Computed values

Compound	Symmetry	System	Method	Volume per atom [Å³/atom]	experimental value
h-WO3	P6/mmm	-	PBEsol	14.8	volume = 14.99 Å³/atom (diffraction)
ZrSi5N8	R-3m	-	GFN1-xTB (tight binding)	9.5	-
Y2RhZn	P4/mmm	under biaxial strain of -3% in the (001) plane	PBE	21.0	-
ordered Ta0.75Nb0.25C	Pmm2	uniaxially strained by +1.5% along [001]	PBE	11.7	-